Simulation summary

compound; space group; system; theory; formation energy [eV per atom]; experiment
Cr₉Pt₁₈C; #139; no spin; DFT-r2SCAN; -0.10; -
rhombohedral KNbO3; R3m; -; r2SCAN+rVV10; -2.83; KNbO3 (orthorhombic perovskite, Amm2): formation enthalpy = -1336 kJ/mol (powder, 298 K, oxide melt solution calorimetry with thermochemical cycle)